Relaxed structures from a DFT study of Cr on Si's site in Si2CN4 (Aea2)

They can include metastable forms and reference structures, such as a clean host or a free molecule. Learned potentials proposed many of the starting structures, and made any amorphous part.

A periodic cell (C24CrN96Si47, charge +2), relaxed in r2SCAN:
168
Lattice="0 -13.9259 0 0 0 -14.5487 10.9346 -6.963 -7.2743" pbc="T T T"
N 10.752 -8.175 -21.588
N 10.238 -17.08 -21.061
Si 7.675 -18.068 -19.398
Si 8.732 -9.779 -19.396
Si 10.409 -16.715 -19.336
N 10.826 -15.109 -19.18
N 8.373 -8.149 -19.158
C 8.219 -6.955 -19.179
N 8.08 -5.757 -19.151
N 8.89 -17.087 -18.651
N 7.516 -10.747 -18.657
N 10.253 -10.131 -18.658
Si 8.73 -16.737 -16.963
Si 7.681 -11.107 -16.981
Si 4.968 -9.767 -16.999
Si 10.411 -9.779 -16.975
Si 6.007 -4.142 -16.982
N 8.358 -15.117 -16.704
C 8.202 -13.923 -16.736
N 8.047 -12.729 -16.709
N 10.787 -8.157 -16.715
N 5.301 -8.15 -16.692
C 5.465 -6.955 -16.734
N 5.62 -5.762 -16.709
N 7.521 -17.719 -16.233
N 10.255 -17.091 -16.232
N 6.161 -10.746 -16.236
N 3.438 -10.143 -16.243
N 8.894 -10.135 -16.234
N 4.793 -3.168 -16.235
Si 7.679 -18.078 -14.556
Si 4.954 -16.742 -14.559
Si 10.412 -16.732 -14.553
Cr 0.532 -11.07 -14.581
Si 6.016 -11.118 -14.564
Si 8.739 -9.777 -14.558
Si 3.33 -9.724 -14.591
Si 2.217 -4.126 -14.561
N 5.312 -15.119 -14.285
N 10.788 -15.116 -14.277
C 5.47 -13.925 -14.317
N 0.214 -12.754 -14.32
N 5.616 -12.729 -14.286
N 2.869 -8.152 -14.289
N 8.356 -8.159 -14.28
C 2.72 -6.951 -14.318
C 8.205 -6.964 -14.312
N 2.561 -5.763 -14.291
N 8.052 -5.769 -14.28
C 0.007 -0.038 -14.342
N 6.164 -17.713 -13.809
N 8.893 -17.097 -13.813
N 7.521 -10.753 -13.811
N 2.04 -10.681 -13.8
N 4.786 -10.144 -13.81
N 10.257 -10.132 -13.812
N 0.702 -3.771 -13.803
N 3.436 -3.181 -13.808
Si 8.725 -16.74 -12.145
Si 2.209 -11.101 -12.081
Si 7.677 -11.111 -12.135
Si 4.95 -9.778 -12.127
Si 10.407 -9.773 -12.14
Si 0.546 -4.119 -12.119
Si 6.005 -4.147 -12.136
Si 3.286 -2.827 -12.133
C 2.742 -13.924 -11.972
N 2.577 -12.725 -11.997
N 2.898 -15.112 -11.915
C 8.208 -13.927 -11.884
N 8.052 -12.733 -11.859
N 5.305 -8.156 -11.874
N 10.779 -8.149 -11.851
C 5.468 -6.961 -11.896
C 0.028 -6.945 -11.917
N 0.174 -5.755 -11.887
N 5.625 -5.768 -11.859
N 8.369 -15.122 -11.837
N 7.524 -17.722 -11.389
N 10.256 -17.092 -11.394
N 0.685 -10.754 -11.374
N 6.158 -10.752 -11.387
N 3.425 -10.134 -11.38
N 8.893 -10.137 -11.387
N 2.059 -3.771 -11.379
N 4.795 -3.169 -11.382
Si 10.36 -16.673 -9.752
Si 7.671 -18.089 -9.72
Si 4.95 -16.74 -9.704
Si 0.533 -11.112 -9.681
Si 6 -11.109 -9.71
Si 3.27 -9.766 -9.694
Si 8.732 -9.782 -9.717
Si 2.216 -4.136 -9.7
C 0.006 -13.926 -9.464
C 5.485 -13.925 -9.464
C 2.744 -6.953 -9.47
C 8.229 -6.963 -9.458
N 5.337 -15.121 -9.434
N 10.817 -15.112 -9.396
N 0.164 -12.731 -9.437
N 5.636 -12.73 -9.432
N 8.387 -8.157 -9.421
N 2.893 -8.149 -9.438
N 2.592 -5.759 -9.447
N 8.089 -5.766 -9.42
N 6.17 -17.718 -8.959
N 8.898 -17.101 -8.964
N 2.055 -10.749 -8.959
N 7.516 -10.744 -8.961
N 10.252 -10.153 -8.963
N 4.786 -10.135 -8.962
N 0.696 -3.785 -8.961
N 3.435 -3.167 -8.959
Si 8.677 -16.721 -7.307
Si 2.212 -11.11 -7.28
Si 7.658 -11.095 -7.289
Si 10.387 -9.851 -7.291
Si 4.941 -9.78 -7.286
Si 5.997 -4.157 -7.285
Si 0.54 -4.143 -7.283
Si 3.277 -2.81 -7.282
N 2.91 -15.114 -7.006
N 8.406 -15.105 -7.01
C 2.75 -13.921 -7.036
C 8.23 -13.908 -7.045
N 2.591 -12.726 -7.003
N 8.061 -12.722 -7.021
N 5.332 -8.164 -7.007
C 0.01 -6.957 -7.036
C 5.487 -6.97 -7.037
N 0.166 -5.763 -7.006
N 5.648 -5.776 -7.004
N 7.526 -17.712 -6.534
N 0.691 -10.752 -6.537
N 6.153 -10.759 -6.536
N 3.423 -10.126 -6.54
N 8.888 -10.146 -6.529
N 2.058 -3.781 -6.539
N 4.795 -3.177 -6.536
Si 4.947 -16.741 -4.861
Si 0.536 -11.114 -4.869
Si 6.002 -11.113 -4.858
Si 3.277 -9.758 -4.871
Si 2.212 -4.139 -4.867
N 5.324 -15.121 -4.585
C 0.001 -13.919 -4.6
C 5.475 -13.926 -4.613
N 5.625 -12.73 -4.578
N 2.884 -8.151 -4.573
C 2.734 -6.954 -4.611
N 2.579 -5.761 -4.579
N 0.159 -12.722 -4.548
N 6.163 -17.715 -4.111
N 2.061 -10.751 -4.118
N 4.787 -10.132 -4.116
N 0.696 -3.776 -4.116
N 3.43 -3.172 -4.113
Si 2.281 -11.132 -2.476
Si 0.552 -4.129 -2.449
Si 3.285 -2.825 -2.442
N 2.89 -15.121 -2.162
C 2.715 -13.936 -2.181
C 0.037 -6.949 -2.178
N 0.19 -5.761 -2.156
N 2.52 -12.741 -2.116
N 0.718 -10.688 -1.7
N 2.057 -3.776 -1.685

A periodic cell (C24CrN96Si47, atomic moments summing to 1.8 μB), relaxed in r2SCAN:
168
Lattice="0 -13.9259 0 0 0 -14.5487 10.9346 -6.963 -7.2743" pbc="T T T"
N 10.814 -19.801 -21.473
N 10.848 -8.286 -21.487
C 10.837 -7.084 -21.518
N 10.196 -16.956 -21.044
Si 7.659 -18.074 -19.392
Si 10.383 -16.709 -19.359
Si 8.731 -9.787 -19.402
N 8.349 -8.161 -19.157
C 8.188 -6.966 -19.167
C 10.922 -13.915 -19.06
N 8.024 -5.774 -19.119
N 10.754 -15.106 -19
N 7.515 -10.752 -18.651
N 10.251 -10.129 -18.657
N 8.868 -17.106 -18.633
Si 8.714 -16.747 -16.959
Si 7.672 -11.11 -16.976
Si 4.945 -9.78 -16.981
Si 10.403 -9.775 -16.978
Si 5.985 -4.145 -16.97
C 10.929 -20.882 -16.742
N 8.335 -15.125 -16.686
C 8.192 -13.929 -16.726
N 8.047 -12.733 -16.704
N 5.319 -8.158 -16.707
N 10.771 -8.151 -16.71
C 5.463 -6.962 -16.735
N 5.609 -5.766 -16.699
N 7.498 -17.718 -16.218
N 10.236 -17.103 -16.224
N 6.158 -10.753 -16.229
N 3.433 -10.145 -16.238
N 8.889 -10.138 -16.23
N 4.769 -3.175 -16.221
Si 6.005 -11.111 -14.552
Si 3.274 -9.796 -14.563
Si 8.733 -9.78 -14.552
Si 7.656 -18.074 -14.544
Si 4.924 -16.743 -14.544
Si 10.392 -16.741 -14.549
Cr 0.44 -11.171 -14.534
Si 2.209 -4.173 -14.546
N 5.299 -15.12 -14.276
N 10.767 -15.116 -14.284
C 5.462 -13.926 -14.309
C 10.927 -13.922 -14.315
N 5.625 -12.733 -14.28
N 2.891 -8.177 -14.291
N 8.352 -8.159 -14.28
C 2.758 -6.981 -14.319
C 8.193 -6.964 -14.307
N 2.631 -5.783 -14.285
N 8.034 -5.77 -14.273
N 6.141 -17.714 -13.796
N 8.874 -17.1 -13.805
N 2.088 -10.775 -13.795
N 7.52 -10.754 -13.804
N 4.791 -10.137 -13.808
N 10.247 -10.134 -13.8
N 0.679 -3.885 -13.799
N 3.404 -3.174 -13.797
Si 8.72 -16.741 -12.13
Si 2.196 -11.104 -12.116
Si 7.668 -11.105 -12.126
Si 4.932 -9.779 -12.13
Si 10.402 -9.776 -12.124
Si 0.534 -4.156 -12.107
Si 5.989 -4.143 -12.12
Si 3.261 -2.812 -12.121
C 10.932 -20.883 -11.883
N 8.342 -15.119 -11.854
C 2.723 -13.922 -11.868
C 8.191 -13.924 -11.883
N 8.039 -12.729 -11.85
N 5.303 -8.154 -11.86
N 10.776 -8.153 -11.851
C 5.458 -6.96 -11.884
N 2.888 -15.116 -11.846
N 2.556 -12.73 -11.827
N 0.155 -5.761 -11.769
N 5.613 -5.765 -11.847
N 7.507 -17.713 -11.375
N 10.239 -17.093 -11.391
N 0.674 -10.74 -11.381
N 6.151 -10.745 -11.381
N 3.42 -10.136 -11.373
N 8.885 -10.136 -11.376
N 2.047 -3.781 -11.371
N 4.776 -3.17 -11.372
Si 7.662 -18.077 -9.7
Si 4.933 -16.737 -9.697
Si 10.391 -16.745 -9.713
Si 0.522 -11.101 -9.702
Si 5.991 -11.101 -9.707
Si 3.259 -9.773 -9.7
Si 8.732 -9.786 -9.698
Si 2.202 -4.137 -9.694
C 5.461 -13.918 -9.464
C 10.924 -13.933 -9.465
C 2.734 -6.954 -9.457
C 8.205 -6.968 -9.456
N 5.306 -15.113 -9.432
N 10.746 -15.123 -9.426
N 0.151 -12.725 -9.438
N 5.615 -12.723 -9.435
N 8.386 -8.159 -9.412
N 2.887 -8.149 -9.43
N 2.581 -5.759 -9.424
N 8.024 -5.777 -9.439
N 2.037 -10.74 -8.956
N 7.503 -10.739 -8.954
N 4.775 -10.133 -8.956
N 0.685 -3.779 -8.951
N 6.152 -17.704 -8.947
N 8.89 -17.125 -8.944
N 10.242 -10.172 -8.949
N 3.418 -3.167 -8.948
Si 8.682 -16.718 -7.282
Si 2.193 -11.1 -7.28
Si 7.646 -11.101 -7.281
Si 10.402 -9.879 -7.268
Si 4.927 -9.771 -7.282
Si 0.528 -4.14 -7.275
Si 5.987 -4.141 -7.271
Si 3.261 -2.808 -7.272
N 8.206 -15.119 -7.077
C 8.115 -13.919 -7.074
N 2.883 -15.112 -7.002
C 2.729 -13.917 -7.038
N 2.575 -12.722 -7.013
N 8.009 -12.722 -7.013
N 5.302 -8.15 -7.011
C 5.452 -6.955 -7.04
N 0.152 -5.764 -7.011
N 5.602 -5.76 -7.007
N 7.504 -17.722 -6.52
N 0.677 -10.746 -6.531
N 6.142 -10.736 -6.527
N 8.881 -10.169 -6.525
N 3.413 -10.128 -6.538
N 2.044 -3.781 -6.527
N 4.775 -3.166 -6.522
Si 0.53 -11.102 -4.853
Si 5.998 -11.104 -4.852
Si 3.269 -9.774 -4.861
Si 2.2 -4.141 -4.853
Si 4.928 -16.739 -4.844
N 5.302 -15.116 -4.571
C 5.46 -13.921 -4.61
N 0.153 -12.726 -4.579
N 5.617 -12.727 -4.588
N 2.887 -8.154 -4.581
C 2.732 -6.959 -4.614
N 2.576 -5.764 -4.584
N 6.142 -17.713 -4.097
N 2.061 -10.758 -4.127
N 4.784 -10.131 -4.109
N 0.685 -3.786 -4.103
N 3.412 -3.172 -4.097
Si 2.224 -11.111 -2.448
Si 0.534 -4.157 -2.432
Si 3.253 -2.822 -2.419
C 2.728 -13.933 -2.188
N 2.592 -12.735 -2.168
N 0.163 -5.778 -2.167
N 2.859 -15.13 -2.143
N 0.701 -10.741 -1.751
N 2.041 -3.799 -1.671

A periodic cell (C24CrN96Si47, charge -2, atomic moments summing to 3.3 μB), relaxed in r2SCAN:
168
Lattice="0 -13.9259 0 0 0 -14.5487 10.9346 -6.963 -7.2743" pbc="T T T"
N 10.891 -8.245 -21.474
N 10.131 -16.803 -20.986
Si 7.659 -18.06 -19.38
Si 10.32 -16.627 -19.357
Si 8.753 -9.765 -19.43
N 8.358 -8.146 -19.17
C 8.185 -6.952 -19.166
N 7.988 -5.767 -19.079
C 10.886 -13.867 -18.967
N 10.588 -15.024 -18.808
N 7.544 -10.741 -18.664
N 10.256 -10.121 -18.655
N 8.835 -17.101 -18.578
Si 7.704 -11.103 -16.99
Si 4.951 -9.811 -16.999
Si 10.415 -9.743 -16.987
Si 5.978 -4.164 -16.957
Si 8.69 -16.745 -16.924
N 5.357 -8.185 -16.76
C 5.474 -6.987 -16.754
C 8.194 -13.931 -16.7
N 8.119 -12.727 -16.74
N 10.78 -8.114 -16.728
N 5.596 -5.787 -16.691
N 8.265 -15.131 -16.594
N 3.444 -10.176 -16.27
N 7.485 -17.737 -16.191
N 10.223 -17.088 -16.2
N 6.185 -10.766 -16.245
N 8.907 -10.118 -16.229
N 4.763 -3.192 -16.212
Si 6.019 -11.094 -14.563
Si 3.269 -9.793 -14.593
Si 7.646 -18.071 -14.519
Si 4.924 -16.732 -14.544
Si 10.39 -16.744 -14.53
Cr 0.336 -11.364 -14.481
Si 8.751 -9.775 -14.549
N 3.038 -8.108 -14.464
Si 2.22 -4.165 -14.521
N 5.341 -15.113 -14.298
N 10.758 -15.11 -14.266
C 5.49 -13.917 -14.325
C 10.927 -13.919 -14.317
N 5.651 -12.723 -14.29
N 8.373 -8.153 -14.268
C 8.197 -6.961 -14.281
C 2.846 -6.932 -14.344
N 8.022 -5.769 -14.232
N 2.69 -5.742 -14.168
N 6.13 -17.709 -13.783
N 8.869 -17.096 -13.791
N 7.542 -10.755 -13.812
N 2.095 -10.654 -13.798
N 4.824 -10.107 -13.834
N 10.262 -10.135 -13.793
N 0.689 -3.86 -13.8
N 3.404 -3.119 -13.795
Si 2.153 -11.008 -12.177
Si 4.933 -9.777 -12.152
Si 8.737 -16.746 -12.108
Si 7.683 -11.098 -12.13
Si 10.428 -9.798 -12.107
Si 0.552 -4.125 -12.116
Si 5.983 -4.13 -12.107
Si 3.27 -2.734 -12.122
N 8.366 -15.112 -11.854
C 2.692 -13.851 -11.888
C 8.21 -13.919 -11.881
N 2.408 -12.682 -11.875
N 8.052 -12.722 -11.852
N 5.308 -8.148 -11.862
C 5.454 -6.951 -11.886
N 2.984 -15.026 -11.831
N 10.842 -8.188 -11.832
N 5.599 -5.754 -11.848
N 0.252 -5.739 -11.766
N 7.501 -17.695 -11.367
N 10.25 -17.117 -11.402
N 6.164 -10.735 -11.396
N 0.664 -10.615 -11.368
N 3.437 -10.139 -11.372
N 8.899 -10.13 -11.379
N 2.051 -3.696 -11.368
N 4.775 -3.151 -11.365
Si 7.67 -18.088 -9.693
Si 10.464 -16.898 -9.683
Si 4.942 -16.727 -9.69
Si 6.008 -11.088 -9.72
Si 0.521 -11.042 -9.721
Si 3.277 -9.76 -9.714
Si 8.768 -9.797 -9.691
Si 2.21 -4.104 -9.709
N 7.897 -5.83 -9.552
C 0.002 -13.879 -9.498
C 5.459 -13.905 -9.47
N 0.159 -12.685 -9.477
C 8.187 -6.994 -9.481
C 2.752 -6.931 -9.488
N 2.575 -5.737 -9.476
N 10.841 -15.243 -9.407
N 5.288 -15.095 -9.435
N 5.624 -12.71 -9.444
N 8.446 -8.171 -9.383
N 2.932 -8.122 -9.441
N 2.041 -10.703 -8.959
N 7.519 -10.746 -8.968
N 4.796 -10.118 -8.969
N 0.698 -3.747 -8.95
N 6.157 -17.69 -8.938
N 8.914 -17.185 -8.939
N 10.259 -10.227 -8.948
N 3.429 -3.161 -8.935
Si 8.699 -16.707 -7.276
N 8.02 -15.128 -7.305
Si 2.203 -11.079 -7.292
Si 7.689 -11.118 -7.292
Si 4.962 -9.77 -7.296
Si 10.439 -9.804 -7.273
Si 0.536 -4.133 -7.282
Si 5.993 -4.123 -7.26
Si 3.261 -2.804 -7.262
N 10.037 -19.901 -7.213
C 8.052 -13.933 -7.174
C 2.728 -13.908 -7.055
N 2.584 -12.712 -7.052
C 10.424 -7.101 -7.101
N 2.872 -15.105 -7.005
N 8.061 -12.733 -7.003
N 5.342 -8.148 -7.02
C 5.468 -6.948 -7.05
N 0.164 -5.762 -7.036
N 5.586 -5.75 -7.021
N 3.442 -10.12 -6.566
N 7.486 -17.698 -6.5
N 0.691 -10.739 -6.535
N 6.17 -10.749 -6.548
N 8.9 -10.161 -6.542
N 2.046 -3.782 -6.521
N 4.768 -3.16 -6.506
Si 6.037 -11.113 -4.873
Si 3.299 -9.802 -4.883
Si 4.919 -16.748 -4.824
Si 0.554 -11.112 -4.849
Si 2.203 -4.166 -4.847
N 0.179 -12.758 -4.668
C 5.48 -13.931 -4.608
N 5.694 -12.746 -4.616
N 2.932 -8.173 -4.602
C 2.769 -6.981 -4.635
N 2.612 -5.786 -4.612
C 0.041 -0.025 -4.634
N 5.266 -15.117 -4.54
N 2.111 -10.796 -4.185
N 6.128 -17.721 -4.081
N 4.815 -10.155 -4.134
N 0.683 -3.852 -4.096
N 3.401 -3.189 -4.087
Si 2.239 -11.179 -2.488
N 2.834 -12.78 -2.351
Si 0.532 -4.247 -2.413
Si 3.233 -2.855 -2.402
C 2.815 -13.977 -2.248
C 0.04 -7.085 -2.179
N 0.173 -5.878 -2.178
N 2.817 -15.18 -2.096
N 0.707 -10.996 -1.896
N 2.051 -3.873 -1.667

A periodic cell (C24CrN96Si47, charge -1, atomic moments summing to 2.6 μB), relaxed in r2SCAN:
168
Lattice="0 -13.9259 0 0 0 -14.5487 10.9346 -6.963 -7.2743" pbc="T T T"
C 10.711 -7.099 -21.259
N 10.194 -16.926 -21.051
N 10.521 -19.861 -20.999
Si 7.655 -18.07 -19.389
Si 10.376 -16.709 -19.394
Si 8.753 -9.768 -19.414
N 8.384 -8.142 -19.167
C 8.165 -6.956 -19.146
N 7.92 -5.781 -19.056
N 10.7 -15.096 -18.965
C 10.907 -13.914 -19.04
N 7.533 -10.734 -18.658
N 10.265 -10.124 -18.661
N 8.871 -17.12 -18.628
Si 8.721 -16.744 -16.967
Si 7.691 -11.097 -16.985
Si 4.952 -9.772 -16.983
Si 10.418 -9.76 -16.986
Si 5.987 -4.129 -16.971
N 8.331 -15.12 -16.689
C 8.202 -13.922 -16.736
N 8.07 -12.723 -16.72
N 5.339 -8.146 -16.722
N 10.786 -8.135 -16.712
C 5.47 -6.949 -16.741
N 5.601 -5.751 -16.698
N 7.5 -17.706 -16.216
N 10.24 -17.092 -16.223
N 6.177 -10.739 -16.237
N 3.445 -10.142 -16.248
N 8.905 -10.126 -16.233
N 4.772 -3.161 -16.219
Si 10.398 -16.736 -14.551
Si 6.017 -11.095 -14.559
Si 3.258 -9.828 -14.561
Si 8.745 -9.771 -14.557
Si 7.661 -18.06 -14.546
Si 4.925 -16.734 -14.544
Cr 0.396 -11.34 -14.52
Si 2.219 -4.187 -14.545
N 5.303 -15.11 -14.275
N 10.763 -15.105 -14.286
C 5.476 -13.917 -14.315
C 10.927 -13.911 -14.321
N 5.655 -12.726 -14.293
N 2.896 -8.19 -14.301
N 8.366 -8.147 -14.289
C 2.773 -6.994 -14.323
C 8.202 -6.953 -14.313
N 2.665 -5.791 -14.283
N 8.039 -5.76 -14.275
N 0.019 -1.31 -14.225
N 6.147 -17.702 -13.798
N 8.881 -17.092 -13.805
N 2.113 -10.824 -13.807
N 7.535 -10.743 -13.807
N 4.809 -10.124 -13.819
N 10.257 -10.123 -13.801
N 0.688 -3.898 -13.805
N 3.41 -3.173 -13.799
Si 8.732 -16.736 -12.127
Si 2.194 -11.101 -12.14
Si 7.683 -11.093 -12.128
Si 4.938 -9.779 -12.142
Si 10.416 -9.77 -12.122
Si 0.543 -4.162 -12.114
Si 5.997 -4.137 -12.123
Si 3.266 -2.801 -12.125
N 8.341 -15.111 -11.87
C 8.2 -13.915 -11.893
N 8.056 -12.718 -11.857
N 5.314 -8.152 -11.863
N 10.797 -8.147 -11.859
C 5.47 -6.958 -11.892
N 5.626 -5.763 -11.858
N 2.918 -15.105 -11.842
C 2.722 -13.913 -11.838
N 2.535 -12.726 -11.76
N 0.173 -5.761 -11.753
N 7.513 -17.706 -11.377
N 10.248 -17.08 -11.399
N 0.687 -10.702 -11.383
N 6.166 -10.737 -11.385
N 3.433 -10.14 -11.381
N 8.899 -10.124 -11.376
N 2.056 -3.774 -11.374
N 4.782 -3.17 -11.374
Si 7.667 -18.072 -9.699
Si 10.418 -16.769 -9.701
Si 4.938 -16.731 -9.701
Si 0.532 -11.077 -9.718
Si 6.01 -11.095 -9.71
Si 3.274 -9.771 -9.716
Si 8.756 -9.784 -9.691
Si 2.21 -4.132 -9.701
C 0.005 -13.901 -9.477
C 5.466 -13.911 -9.47
C 10.91 -13.937 -9.472
C 8.195 -6.974 -9.46
C 2.747 -6.948 -9.466
N 7.981 -5.79 -9.471
N 5.296 -15.103 -9.447
N 10.711 -15.122 -9.435
N 0.158 -12.707 -9.448
N 5.632 -12.717 -9.431
N 8.401 -8.161 -9.396
N 2.912 -8.141 -9.447
N 2.586 -5.753 -9.421
N 2.046 -10.722 -8.958
N 7.524 -10.747 -8.958
N 4.793 -10.125 -8.965
N 0.697 -3.764 -8.953
N 6.155 -17.693 -8.947
N 8.901 -17.147 -8.945
N 10.262 -10.164 -8.948
N 3.425 -3.164 -8.948
Si 8.708 -16.72 -7.277
Si 2.205 -11.082 -7.286
Si 7.683 -11.105 -7.281
Si 4.951 -9.767 -7.291
Si 10.441 -9.829 -7.265
Si 0.536 -4.129 -7.28
Si 5.994 -4.127 -7.269
Si 3.265 -2.799 -7.274
N 8.124 -15.126 -7.153
C 2.73 -13.906 -7.051
C 8.101 -13.925 -7.097
C 5.455 -6.944 -7.051
N 2.88 -15.102 -7.014
N 2.579 -12.711 -7.03
N 8.057 -12.721 -6.99
N 5.324 -8.143 -7.021
N 0.155 -5.754 -7.022
N 5.58 -5.747 -7.024
N 7.505 -17.725 -6.517
N 0.691 -10.73 -6.534
N 6.168 -10.732 -6.537
N 3.435 -10.119 -6.549
N 8.904 -10.146 -6.535
N 2.049 -3.772 -6.528
N 4.777 -3.152 -6.521
Si 0.544 -11.086 -4.852
Si 6.019 -11.085 -4.86
Si 3.286 -9.774 -4.871
Si 2.207 -4.134 -4.851
Si 4.927 -16.721 -4.843
N 5.282 -15.091 -4.575
C 0.013 -13.913 -4.624
C 5.464 -13.901 -4.613
N 0.162 -12.719 -4.609
N 5.643 -12.709 -4.59
N 2.905 -8.148 -4.601
C 2.746 -6.954 -4.629
N 2.588 -5.759 -4.6
N 2.088 -10.765 -4.15
N 6.139 -17.682 -4.093
N 4.805 -10.114 -4.118
N 0.692 -3.786 -4.103
N 3.414 -3.161 -4.096
Si 2.213 -11.094 -2.454
Si 0.54 -4.164 -2.427
Si 3.251 -2.813 -2.415
C 2.738 -13.925 -2.194
N 2.615 -12.727 -2.182
N 0.162 -5.782 -2.18
N 2.855 -15.126 -2.14
N 0.711 -10.757 -1.787
N 2.056 -3.813 -1.673

A periodic cell (C24CrN96Si47, charge +1, atomic moments summing to 0.9 μB), relaxed in r2SCAN:
168
Lattice="0 -13.9259 0 0 0 -14.5487 10.9346 -6.963 -7.2743" pbc="T T T"
C 10.897 -7.036 -21.597
N 10.752 -8.22 -21.544
N 10.217 -17.022 -21.053
Si 7.674 -18.072 -19.399
Si 10.4 -16.725 -19.351
Si 8.736 -9.785 -19.4
N 8.366 -8.158 -19.154
C 8.21 -6.963 -19.175
N 10.804 -15.116 -19.111
N 8.062 -5.767 -19.143
N 7.517 -10.747 -18.656
N 10.256 -10.135 -18.658
N 8.885 -17.099 -18.642
Si 8.732 -16.741 -16.963
Si 7.681 -11.11 -16.981
Si 4.964 -9.769 -16.993
Si 10.413 -9.78 -16.978
Si 6.006 -4.142 -16.977
N 8.361 -15.12 -16.699
C 8.205 -13.926 -16.732
N 8.051 -12.731 -16.706
N 5.325 -8.152 -16.706
N 10.787 -8.155 -16.717
C 5.477 -6.956 -16.739
N 5.625 -5.762 -16.707
N 7.518 -17.712 -16.225
N 10.255 -17.097 -16.229
N 6.165 -10.747 -16.236
N 3.439 -10.123 -16.241
N 8.897 -10.138 -16.234
N 4.787 -3.173 -16.23
Si 7.673 -18.076 -14.551
Si 4.948 -16.735 -14.555
Si 10.412 -16.738 -14.551
Cr 0.509 -11.1 -14.556
Si 6.013 -11.108 -14.561
Si 8.742 -9.778 -14.557
Si 3.315 -9.727 -14.578
Si 2.215 -4.127 -14.555
N 5.325 -15.114 -14.285
N 10.787 -15.117 -14.283
C 5.478 -13.919 -14.314
N 0.115 -12.792 -14.329
N 5.626 -12.724 -14.282
N 8.363 -8.159 -14.281
N 2.919 -8.13 -14.292
C 8.208 -6.964 -14.311
C 2.764 -6.934 -14.32
N 8.051 -5.769 -14.279
N 2.608 -5.744 -14.287
N 6.157 -17.71 -13.804
N 8.892 -17.099 -13.81
N 7.524 -10.751 -13.81
N 2.071 -10.685 -13.802
N 4.794 -10.132 -13.81
N 10.258 -10.133 -13.807
N 0.694 -3.811 -13.8
N 3.427 -3.16 -13.807
Si 8.731 -16.741 -12.138
Si 2.217 -11.102 -12.107
Si 7.677 -11.109 -12.134
Si 4.949 -9.774 -12.129
Si 10.41 -9.777 -12.132
Si 0.545 -4.139 -12.116
Si 6.006 -4.143 -12.129
Si 3.277 -2.815 -12.128
N 2.899 -15.112 -11.868
C 2.745 -13.921 -11.921
C 8.212 -13.925 -11.886
N 2.587 -12.725 -11.928
N 8.056 -12.73 -11.858
N 5.318 -8.154 -11.861
N 10.789 -8.154 -11.852
C 0.018 -6.956 -11.867
C 5.474 -6.959 -11.888
N 5.629 -5.764 -11.854
N 8.37 -15.12 -11.847
N 0.172 -5.764 -11.841
N 7.524 -17.716 -11.382
N 10.255 -17.097 -11.392
N 0.69 -10.758 -11.386
N 6.159 -10.748 -11.387
N 3.429 -10.131 -11.38
N 8.893 -10.138 -11.385
N 2.059 -3.779 -11.379
N 4.79 -3.171 -11.382
Si 7.674 -18.082 -9.711
Si 4.948 -16.739 -9.705
Si 10.384 -16.715 -9.733
Si 0.535 -11.109 -9.696
Si 5.998 -11.106 -9.712
Si 3.268 -9.769 -9.7
Si 8.736 -9.786 -9.711
Si 2.214 -4.137 -9.7
C 0.008 -13.925 -9.47
C 5.475 -13.923 -9.465
C 2.741 -6.954 -9.466
C 8.225 -6.966 -9.461
N 5.326 -15.118 -9.434
N 10.819 -15.129 -9.408
N 0.165 -12.73 -9.44
N 5.627 -12.727 -9.435
N 2.891 -8.15 -9.434
N 8.39 -8.159 -9.423
N 2.59 -5.76 -9.438
N 8.07 -5.771 -9.43
N 6.168 -17.71 -8.957
N 8.903 -17.111 -8.957
N 2.053 -10.749 -8.961
N 7.51 -10.739 -8.961
N 10.249 -10.167 -8.957
N 4.785 -10.132 -8.963
N 0.696 -3.785 -8.957
N 3.434 -3.17 -8.956
Si 8.689 -16.717 -7.296
Si 2.212 -11.105 -7.283
Si 7.651 -11.099 -7.289
Si 10.388 -9.864 -7.28
Si 4.937 -9.772 -7.287
Si 0.541 -4.142 -7.28
Si 6.003 -4.147 -7.282
Si 3.276 -2.81 -7.281
C 8.167 -13.913 -7.064
N 2.901 -15.114 -7.007
N 8.308 -15.11 -7.044
C 2.745 -13.919 -7.039
N 2.589 -12.724 -7.009
N 8.024 -12.722 -7.025
N 5.318 -8.153 -7.012
C 0.009 -6.959 -7.04
C 5.473 -6.959 -7.041
N 0.165 -5.764 -7.009
N 5.631 -5.765 -7.008
N 7.524 -17.716 -6.529
N 0.694 -10.754 -6.534
N 6.149 -10.743 -6.534
N 8.883 -10.165 -6.526
N 3.423 -10.124 -6.539
N 2.058 -3.781 -6.535
N 4.792 -3.174 -6.533
Si 4.947 -16.741 -4.857
Si 0.542 -11.111 -4.862
Si 6.003 -11.11 -4.859
Si 3.279 -9.764 -4.867
Si 2.211 -4.14 -4.861
N 5.318 -15.119 -4.582
C 0.011 -13.923 -4.604
C 5.47 -13.924 -4.614
N 0.169 -12.727 -4.561
N 5.621 -12.729 -4.584
N 2.889 -8.151 -4.58
C 2.738 -6.955 -4.615
N 2.584 -5.761 -4.582
N 6.161 -17.714 -4.106
N 2.067 -10.75 -4.12
N 4.791 -10.133 -4.114
N 0.695 -3.785 -4.109
N 3.429 -3.17 -4.111
Si 2.269 -11.116 -2.461
Si 0.549 -4.144 -2.439
Si 3.279 -2.819 -2.437
N 2.895 -15.117 -2.161
C 2.74 -13.927 -2.187
C 0.039 -6.968 -2.182
N 0.196 -5.777 -2.159
N 2.576 -12.73 -2.142
N 0.722 -10.725 -1.72
N 2.055 -3.774 -1.682
